DFT results

According to PBEsol, Mg5ZnS5Se [P2] has a hole mass (harmonic mean over directions) of 0.582 m_e.
According to BLYP, InSc3Al2N6 [P3m1] has a hole mass (harmonic mean over directions) of 0.921 m_e.
According to PBEsol, CuSbOS [R3m] (remark: doubtful) has a hole mass (harmonic mean over directions) of 0.534 m_e.
At the RPBE level, ordered In0.5Ga0.5AlO3 [Cm] (remark: doubtful) shows a hole mass (harmonic mean over directions) of 3.021 m_e.
At the LDA level, Sc3SbSe3Te3 [Pm] shows a hole mass (harmonic mean over directions) of 0.319 m_e.
According to LDA, zinc silicon nitride (ZnSiN2) [P3m1] has a hole mass (harmonic mean over directions) of 0.792 m_e, a shear modulus (Hill average) of 100.9 GPa, a Young's modulus (Hill average) of 258.1 GPa, an elastic constant C11 of 335.2 GPa and an elastic constant C12 of 128.8 GPa.
At the PBEsol level, WZ indium monophosphide shows a hole mass (harmonic mean over directions) of 0.106 m_e. Measurements on InP (P63mc) find a hole mass of 0.81 m_e (nanostructure, along c, magneto-photoluminescence up to 29 T).
At the revPBE+D3(BJ) level, anti-Ruddlesden-Popper Sr4P2O ((001)-plane biaxial strain: +3%) shows a hole mass (harmonic mean over directions) of 0.539 m_e.
According to mBJ, Cd3SSeTe [P3m1] has a hole mass (harmonic mean over directions) of 0.402 m_e.
At the rev-vdW-DF2 level, BiGaSe2Te [Cm] (remark: doubtful: the gap is so narrow that the bands may be inverted) shows a hole mass (harmonic mean over directions) of 0.241 m_e.
According to mBJ, ordered AlP0.6As0.4 [R3m] has a hole mass (harmonic mean over directions) of 0.432 m_e.
According to optB88-vdW, Sr2HfSnO6 [Fm-3m] (external pressure of 4.5 GPa) has a hole mass (harmonic mean over directions) of 1.191 m_e.
According to PBE, Ag3CuI4 [P-43m] ((110)-plane biaxial strain: +1.6%) has a hole mass (harmonic mean over directions) of 0.554 m_e, an energy relative to the unstrained cell of 2.138 meV/atom and a mean in-plane stress, positive in tension of 0.641 GPa.
At the PBE level, YSc2InN4 [I-4m2] (+2% equibiaxial strain in (001), other strain components zero) (remark: doubtful) shows a hole mass (harmonic mean over directions) of 0.323 m_e.
At the PBEsol level, Ga2AlN3 [Cm] (+1.5% equibiaxial strain in (001), other strain components zero) shows a hole mass (harmonic mean over directions) of 0.494 m_e, an energy relative to the unstrained cell of 6.666 meV/atom and a mean in-plane stress, positive in tension of 6.423 GPa.
According to LDA, h-boron nitride [P6_3/mmc] (under uniaxial strain of +0.75% in the [1-100] direction) (remark: doubtful) has a hole mass (harmonic mean over directions) of 1.010 m_e.
At the PBEsol level, SrSc2TiO6 [R32] (remark: doubtful) shows a hole mass (harmonic mean over directions) of 1.565 m_e.
At the WC level, TiSiO4 [Cmmm] shows a hole mass (harmonic mean over directions) of 1.737 m_e.
According to PBE, SbNi2AlO6 [R3] (-1% biaxial strain in the (0001) plane) (remark: doubtful) has a hole mass (harmonic mean over directions) of 4.284 m_e.
According to PBEsol, YAl3B2N6 [P3m1] has a hole mass (harmonic mean over directions) of 0.763 m_e.
According to LDA, Ge2ZrSnO6 [P4/mmm] (remark: doubtful) has a hole mass (harmonic mean over directions) of 1.506 m_e.
According to LAK, InAl2N3 [Cc] ((010)-plane biaxial strain: +0.75%) (remark: doubtful) has a hole mass (harmonic mean over directions) of 0.867 m_e.
According to PBEsol, Tl2SrPbI6 [C2/m] (-4.5% biaxial strain in the (001) plane, other dimensions held) (remark: doubtful) has a hole mass (harmonic mean over directions) of 0.446 m_e.
At the PBEsol level, SrHfC3N6 [R3] (remark: doubtful) shows a hole mass (harmonic mean over directions) of 1.911 m_e.